Calculated properties

Crystal; Symmetry; Case; experiment; Method; Remark; Result
Nb2C; P-3m1; at 12 GPa; -; PBE+rVV10L; -; "density of states within about 0.2 eV of the Fermi energy 0.467 states/eV per atom; mean Fermi speed 3.184 10⁵ m/s"
NiSi3P4; I-42m; +2% biaxial strain in the (001) plane; unstrained NiSi3P4 (I-42m): volume = 17.22 Å³/atom (diffraction); SevenNet-0 (machine-learned potential); -; cell volume per atom 17.8 A^3/atom
quartz (SiO2); P3_121, No. 152; (0001) biaxial strain, ε = -1.2%; -; DFT (PBEsol); -; lattice strain perpendicular to the (0001) planes 0.238 %
face-centered tetragonal In; -; at p = 1 GPa; -; AM05; -; "ρλ figure of merit for basal-plane transport 6.529 10⁻¹⁶ Ω m²; ρλ along the c-axis 7.360 10⁻¹⁶ Ω m²"
CaF2-type CoSi2; -; -; Debye temperature = 520 K (calorimetric, low-temperature specific heat); PET-OMAD-S (machine-learned potential); -; "v_L (polycrystal) 7.756 km s⁻¹; polycrystalline shear wave velocity 4.057 km s⁻¹; Debye temperature (elastic) 582.3 K"
c-BN; -; at p = 4 GPa; BN (cubic, F-43m) at ambient pressure: shear modulus = 405 GPa (polycrystal, 298 K), Young's modulus = 900 GPa, C11 = 820 GPa (298 K), C12 = 190 GPa (298 K); DFT (PBEsol); -; "hole effective mass (harmonic mean over directions) 0.517 mₑ; shear modulus (VRH average) 395.3 GPa; Young's modulus E in the Hill approximation 892.2 GPa; elastic stiffness c11 810.7 GPa; elastic stiffness c12 194.9 GPa"
ordered W0.5Mo0.5; P4/nmm, No. 129; -; -; PET-OMAD-S (machine-learned potential); -; "shear modulus (VRH average) 107.1 GPa; Young's modulus E in the Hill approximation 284.8 GPa; elastic stiffness c11 436.7 GPa; elastic stiffness c12 200.2 GPa; elastic stiffness c13 198.2 GPa; elastic stiffness c33 437.8 GPa"
LiRhAl2; Fm-3m, No. 225; -; a = 5.977 Å (diffraction); DFT (PBEsol); -; "theoretical density 5.081 g/cm^3; mean nearest-neighbour distance 2.591 angstrom; length of lattice vector a 5.983 angstrom; average Al-site bond length (8 nearest neighbors) 2.591 angstrom"
rock-salt SrSe; Fm-3m; -; smallest direct gap = 4.47 eV (NaCl type, single crystal, 2 K, direct gap at X point); PBE0; -; calculated minimum vertical band gap 4.572 eV
B1 LiCl; -; -; Poisson's ratio = 0.244 (single crystal, 300 K), longitudinal speed of sound = 5.256 km/s (rock salt, 295 K, Hill average of measured single-crystal constants, ultrasonic pulse), transverse speed of sound = 3.108 km/s (rock salt, 300 K, Hill average of measured single-crystal constants, ultrasonic pulse), Debye temperature = 422 K (calorimetric, limit T to 0 K); DFT (PBEsol); -; "Poisson's ratio (Voigt–Reuss–Hill average) 0.224; v_L (polycrystal) 5.565 km s⁻¹; polycrystalline shear wave velocity 3.318 km s⁻¹; Debye temperature (elastic) 432.1 K"
ceria (CeO2); -; biaxially strained by +1.5% in the (001) plane, cell otherwise fixed; -; MS2; -; "energy relative to the unstrained structure 7.595 meV atom⁻¹; mean in-plane normal stress in the tension-positive convention 6.600 GPa"
wurtzite ZnS; P63mc; -; -; LDA (VWN); doubtful: it includes the strain energy of another functional's geometry; relative energy vs. the sphalerite-type polymorph 2.61 meV atom⁻¹
wurtzite ZnO; P63mc; -1.6% biaxial strain in the (0001) plane; unstrained ZnO (wurtzite, P63mc): band gap = 3.37 eV (bulk); HSE06@PBE; -; calculated band-gap energy 2.57 eV
NbRh; P4/mmm; -; -; DFT (PBEsol); -; "elastic stiffness c13 183.2 GPa; elastic stiffness c33 405.8 GPa; elastic stiffness c44 118.3 GPa; Poisson's ratio (Voigt–Reuss–Hill average) 0.336; v_L (polycrystal) 5.864 km s⁻¹; polycrystalline shear wave velocity 2.915 km s⁻¹"
HfSiC2; P3m1, No. 156; +3% [1-100] uniaxial strain; -; DFT (PBEsol); -; cell volume per atom 13.2 A^3/atom
antifluorite Na2Se; Fm-3m; -; -; DFT (PBEsol); -; B_0 25 GPa
B2 CoAl; Pm-3m; +0.75% uniaxial strain along [110]; -; DFT (PBE); doubtful; mean Fermi speed 2.814 10⁵ m/s
antifluorite Li2Se; -; (111) biaxial strain, ε = +1%; -; PBE+D3(BJ); -; "energy relative to the unstrained structure 0.921 meV atom⁻¹; mean in-plane normal stress in the tension-positive convention 0.872 GPa"
SrGa4; Fmmm, No. 69; -; -; PET-OMAD-S (machine-learned potential); -; B_0 52 GPa
body-centered cubic V; -; (110) biaxial strain, ε = +1.5%; unstrained V (Im-3m): density = 6100 kg/m³ (at STP); DFT (PBEsol); -; "theoretical density 6.479 g/cm^3; mean nearest-neighbour distance 2.539 angstrom; smallest first-neighbour distance of vanadium 2.539 angstrom; maximum first-shell bond length around vanadium 2.600 angstrom; lattice strain perpendicular to the (110) planes -2.090 %"
PdSe; P4_2/mmc, No. 131; -; PdSe (P42/m): density = 7.8 g/cm³; DFT (PBEsol); -; "theoretical density 7.161 g/cm^3; mean nearest-neighbour distance 2.431 angstrom; length of lattice vector a 3.673 angstrom; length of lattice vector c 6.373 angstrom; average Se-site bond length (4 nearest neighbors) 2.431 angstrom"
CsCl-type LuAu; -; (001) biaxial strain, ε = -1.5%; -; DFT (PBEsol); -; "density of states within about 0.2 eV of the Fermi energy 0.481 states/eV per atom; mean Fermi speed 7.066 10⁵ m/s; orientationally averaged unscreened plasma frequency 5.947 eV; Drude plasma frequency for light polarized in the basal plane 5.888 eV; ħω_p,c 6.062 eV; product of resistivity and electron mean free path, averaged over directions 11.20 10⁻¹⁶ Ω m²"
TiSi2C3; I-4m2, No. 119; (001) biaxial strain, ε = +2%; -; DFT (PBEsol); -; average electron effective mass 0.30 mₑ
ordered In0.5Al0.5P0.5Sb0.5; P3m1, No. 156; -; -; PET-OMAD-S (machine-learned potential); -; "elastic stiffness c44 18.49 GPa; Poisson's ratio (Voigt–Reuss–Hill average) 0.336; Vickers hardness predicted by an empirical model 3.089 GPa; v_L (polycrystal) 4.261 km s⁻¹; polycrystalline shear wave velocity 2.116 km s⁻¹; Debye temperature (elastic) 236.4 K"